Simulation summary

IrSn<sub>2</sub> intermetallic in Fm-3m, No. 225, P = 1 GPa by PET-OMat-S (machine-learned potential) => wavenumber of the lowest-lying optical phonon at the Brillouin zone centre (negative if imaginary) 138.2 cm^-1
Si<sub>3</sub>Ge<sub>5</sub> in P-43m, No. 215 by PBE0@PBE => calculated E<sub>g</sub>^dir 1.659 eV
YHf<sub>2</sub>Nb intermetallic in Pmm2, No. 25 by DFT-PBE => volume 23.1 Å3/atom
indium aluminum phosphide In<sub>5</sub>AlP<sub>6</sub> in P3m1, No. 156 by DFT-PBE => K<sub>0</sub> 63 GPa
LaCo<sub>3</sub>Pb<sub>2</sub> intermetallic in P6/mmm, No. 191, P = 3 GPa by PET-OMat-S (machine-learned potential) => volume 19.0 Å3/atom
Sb<sub>2</sub>OSe<sub>2</sub>, freestanding sheet by DFT-PBE (remark: doubtful: the k-mesh, or the interpolation on it, may be too coarse) => mean 2D Young's modulus 109.8 N/m
zinc aluminum tin oxide ZnAl<sub>2</sub>SnO<sub>6</sub> in P-3m1, No. 164, (0001) biaxial strain, ε = -2% by B3LYP => calculated E<sub>g</sub> 0.78 eV
Zn2HfSnO6 in R3, +1.6% biaxial strain in the (11-20) plane, other dimensions held by DFT-PBEsol => calculated E<sub>g</sub>^dir 2.424 eV
β-nickel monoaluminide by DFT-PBE => volume 12.1 Å3/atom [measured: volume = 11.96 Å³/atom (diffraction)]
rubidium lanthanum zirconium oxide RbLaZr<sub>2</sub>O<sub>6</sub> in Amm2, No. 38, (001) biaxial strain, ε = +0.8% by PET-MAD-S 1.6 (machine-learned potential) => volume 14.5 Å3/atom
CdZnTe2 in P3m1, -1% biaxial strain in the (0001) plane by bond-order (force field) => total energy per atom referenced to zero strain 1.049 meV per atom, mean in-plane stress σ<sub>∥</sub> (positive = tensile) -0.649 GPa
HgZn5STe5 in P3m1 by DFT-PBEsol => K<sub>0</sub> 50 GPa
GdPd<sub>3</sub> intermetallic in Pm-3m, No. 221, (110) biaxial strain, ε = -0.8% by MACE-MPA-0 (machine-learned potential) => total energy per atom referenced to zero strain 1.424 meV per atom, mean in-plane stress σ<sub>∥</sub> (positive = tensile) -1.572 GPa
platinum gold nickel silicide PtAuNi<sub>2</sub>Si<sub>4</sub> in Pm, No. 6 by DFT (LDA) (remark: doubtful: it includes the strain energy of another functional's geometry) => formation energy from the elements -0.40 eV atom⁻¹
Si<sub>2</sub>CGe in Pmn2<sub>1</sub>, No. 31 by DFT-PBEsol => unit cell dimension a 3.299 angstrom, unit cell dimension b 6.399 angstrom, length of lattice vector c 5.578 angstrom, ρ 3.972 g/cc, mean distance to the closest neighbouring atom 2.029 angstrom, shortest C–X distance (X in the first shell) 1.919 angstrom
Al4AsSb3 in Cmmm by DFT (r2SCAN) => volume 20.9 Å3/atom